{"compound": "FeCoSi", "space_group": "Pnma", "system": "at a pressure of 5 GPa", "method": "CHGNet 0.3.0 (machine-learned potential)", "volume [Å³/atom]": 10.5}
{"compound": "TiNb₂Ru₄Al", "space_group": "R3̄m", "system": "+1% (0001) biaxial strain", "method": "SevenNet-0 (machine-learned potential)", "volume [Å³/atom]": 15.2}
{"compound": "NbWPt₆", "space_group": "P4/mmm", "method": "GGA-PBEsol", "volume [Å³/atom]": 15.3}
{"compound": "iron monoaluminide (FeAl)", "space_group": "Pnma", "experimental value": "FeAl (Pm-3m): volume = 12.32 Å³/atom (diffraction)", "method": "GGA-PBEsol", "volume [Å³/atom]": 12.4}
{"compound": "CuAlF₆", "space_group": "P3̄", "method": "GGA-PBEsol", "remark": "doubtful", "volume [Å³/atom]": 11.1}
{"compound": "MgZnGeSiAs₄", "space_group": "I4̄", "system": "+1.2% uniaxial deformation along [110]", "method": "MACE-MPA-0 (machine-learned potential)", "volume [Å³/atom]": 23.9}
{"compound": "LiYBr₄", "space_group": "P2/m", "system": "+1% uniaxial deformation along [010]", "method": "rev-vdW-DF2", "volume [Å³/atom]": 29.5}
{"compound": "Sc3GeN", "space_group": "Pm-3m", "system": "at 6 GPa", "method": "N12", "volume [Å³/atom]": 15.2}
{"compound": "FeCuGa2", "space_group": "P4/mmm", "method": "GGA-PBEsol", "volume [Å³/atom]": 12.4}
{"compound": "V2RuPt", "space_group": "Cmmm", "method": "r²SCAN", "volume [Å³/atom]": 13.8}
{"compound": "HfZr₅Se₆", "space_group": "P6̄2m", "method": "r²SCAN", "volume [Å³/atom]": 22.6}
{"compound": "PdPtNi₄B₂", "space_group": "Amm2", "method": "HSE", "remark": "doubtful: it relaxed to a cell whose proportions differ from the given one's by over 8%", "volume [Å³/atom]": 10.4}